DFT results

- Mo3NiB3 (molybdenum nickel boride) [No. 63]: r2SCAN meta-GGA volume per atom 10.2 Å³/atom
- Ba2TaN3 [C2/c]: r2SCAN meta-GGA volume per atom 20.3 Å³/atom
- AlSb3O6 [No. 36]: r2SCAN meta-GGA volume per atom 15.8 Å³/atom
- ZnAlPS [R3m]: r2SCAN meta-GGA volume per atom 20.1 Å³/atom
- Al2SnO4 [Ama2]: HSE06 hybrid DFT volume per atom 14.1 Å³/atom
- ZnAlBiTe (zinc aluminum bismuth telluride) [No. 160]: r2SCAN+rVV10 volume per atom 30.0 Å³/atom
- Zn3TeSe2 [No. 9]: HSE06+D3 volume per atom 23.9 Å³/atom
- double perovskite Ba2MgWO6: r2SCAN meta-GGA volume per atom 13.3 Å³/atom [observed: volume 13.35 Å³/atom (diffraction)]
- LuSnO (lutetium tin oxide) [No. 129]: r2SCAN meta-GGA volume per atom 19.2 Å³/atom
- CaSc2Cu4Si4 (calcium scandium copper silicide) [No. 71]: r2SCAN meta-GGA volume per atom 15.6 Å³/atom
- CrBe8Si7As12P4 [No. 1]: r2SCAN meta-GGA volume per atom 18.4 Å³/atom
- Pt8Ga7Sn8Te [F-43m]: r2SCAN meta-GGA volume per atom 20.5 Å³/atom
- Cu2BeGeS4 [I-42m]: r2SCAN meta-GGA volume per atom 17.1 Å³/atom
- CsNbN2 (cesium niobium nitride) [No. 227]: r2SCAN+rVV10 volume per atom 21.8 Å³/atom
- Cu2HgSiSe3S [No. 8]: r2SCAN+rVV10 volume per atom 21.3 Å³/atom
- NdPd3Si2 (neodymium palladium silicide) [No. 74]: r2SCAN meta-GGA volume per atom 17.1 Å³/atom